Q: What does HSE06 give for Y2O2Se (P-3m1)?
A: The calculated direct gap Eg^dir is 3.38 eV, the calculated band gap with SOC is 2.99 eV, the theoretical density is 5.58 g/cm3 and the E_hull (compound itself excluded from the hull) is -79 meV atom⁻¹.

Q: What does HSE06 give for Mg5SeS4 (R-3m)?
A: The calculated direct gap Eg^dir is 3.90 eV, the calculated band gap with SOC is 2.78 eV, the theoretical density is 3.02 g/cm3 and the E_hull (compound itself excluded from the hull) is 12 meV atom⁻¹.

Q: What does HSE06 give for Cd3ZnS4 (#215)?
A: The calculated direct gap Eg^dir is 2.37 eV.

Task: estimate the HSE06 result for CaAl2O4 (P21).
Answer: calculated direct gap Eg^dir 6.12 eV

Task: estimate the HSE06+D3 result for ZnGaPS (#160).
Answer: calculated direct gap Eg^dir 2.95 eV, theoretical density 4.21 g/cm3 and E_hull (compound itself excluded from the hull) 29 meV atom⁻¹

Task: estimate the HSE06 result for CuGeAsS (#29).
Answer: calculated direct gap Eg^dir 1.24 eV and calculated band gap with SOC 0.99 eV

Q: What does HSE06 give for CuIn2AsTe2 (#119)?
A: The calculated direct gap Eg^dir is 0.63 eV.

Q: What does HSE06 give for Ga4AsP3 (#215)?
A: The calculated direct gap Eg^dir is 1.94 eV.

Task: estimate the HSE06 result for 2H-WTe2.
Answer: calculated direct gap Eg^dir 1.36 eV

Task: estimate the r²SCAN+rVV10 result for NbI2Cl2 (Immm).
Answer: calculated direct gap Eg^dir 1.17 eV

Task: estimate the HSE06 result for 1:2 ordered perovskite Ba3ZnTa2O9.
Answer: calculated direct gap Eg^dir 5.21 eV, theoretical density 7.93 g/cm3 and E_hull (compound itself excluded from the hull) -32 meV atom⁻¹
In the lab, it shows a density of 7.92 g/cm³ (1:2 ordered hexagonal perovskite, theoretical density from lattice parameters).

Q: What does HSE06+D3 give for MoSe2 (#160)?
A: The calculated direct gap Eg^dir is 2.11 eV, the theoretical density is 7.47 g/cm3 and the E_hull (compound itself excluded from the hull) is -239 meV atom⁻¹.
As measured, MoSe2 (2H, P63/mmc) has a density of 6.98 g/cm³. As measured, MoSe2 (P63/mmc) has a smallest direct gap of 1.57 eV (300 K, A exciton transition energy, exciton binding not added).

Q: What does r2SCAN give for LiMgBN2 (#119)?
A: The calculated direct gap Eg^dir is 3.87 eV.

Q: What does HSE06 give for La6IrO12 (#148)?
A: The calculated direct gap Eg^dir is 2.29 eV and the calculated band gap with SOC is 2.08 eV.

Q: What does HSE06 give for Cu2HgSnSeS3 (#8)?
A: The calculated direct gap Eg^dir is 0.62 eV.

Q: What does HSE06 give for K2Mo2O7 (P-1)?
A: The calculated direct gap Eg^dir is 4.79 eV.

Q: What does HSE06 give for Ba2YTaO6 (I4/m)?
A: The calculated direct gap Eg^dir is 5.08 eV.
When Ba2YTaO6 (Fm-3m) is measured, the band gap is 4.6 eV (powder, diffuse reflectance).

Task: estimate the PBE0 result for BaY2Si3O10 (P21/m).
Answer: calculated direct gap Eg^dir 7.43 eV, theoretical density 4.26 g/cm3 and E_hull (compound itself excluded from the hull) -5 meV atom⁻¹

Task: estimate the HSE06 result for double perovskite Ba2CaTeO6.
Answer: calculated direct gap Eg^dir 5.28 eV

Task: estimate the HSE06 result for HgGa4As4S (#160).
Answer: calculated direct gap Eg^dir 1.03 eV, calculated band gap with SOC 0.92 eV, theoretical density 5.75 g/cm3 and E_hull (compound itself excluded from the hull) 5 meV atom⁻¹

Q: What does HSE06 give for Ca4CrN4 (Pnma)?
A: The calculated direct gap Eg^dir is 2.43 eV.

Q: What does HSE06 give for Mg4TeSe3 (#31)?
A: The calculated direct gap Eg^dir is 3.49 eV.

Q: What does HSE06 give for Sc2GeTe4 (#166)?
A: The calculated direct gap Eg^dir is 1.61 eV.

Q: What does HSE06 give for NaDyO2 (#15) (remark: 4f levels left out)?
A: The calculated direct gap Eg^dir is 5.78 eV.

Task: estimate the HSE06 result for C4N6 (#64).
Answer: calculated direct gap Eg^dir 3.00 eV

Q: What does HSE06 give for black ZnP2?
A: The calculated direct gap Eg^dir is 1.44 eV.
In the lab, it shows a band gap of 1.6 eV (black modification (type 2), single crystal, 2 K, from D exciton series, E perpendicular to c).

Q: What does r2SCAN give for Na2NbF7 (#2) (without spin polarization)?
A: The calculated direct gap Eg^dir is 5.48 eV.

Task: estimate the HSE06 result for Rb2Cu2SnTe4 (#42).
Answer: calculated direct gap Eg^dir 0.99 eV

Q: What does HSE06 give for Zn5Te4S (#44)?
A: The calculated direct gap Eg^dir is 2.00 eV and the calculated band gap with SOC is 1.80 eV.

Task: estimate the HSE06 result for CaSn4Te5 (#139).
Answer: calculated direct gap Eg^dir 0.53 eV

Q: What does HSEsol give for Sr3Al2As4 (#62)?
A: The calculated direct gap Eg^dir is 1.92 eV, the calculated band gap with SOC is 1.84 eV, the theoretical density is 4.41 g/cm3 and the E_hull (compound itself excluded from the hull) is 16 meV atom⁻¹.
When Sr3Al2As4 (monoclinic, C2/c) is measured, the density is 4.259 g/cm³ (200 K, from X-ray cell).

Task: estimate the HSE06 result for Ca4SiP4 (P-43n).
Answer: calculated direct gap Eg^dir 1.91 eV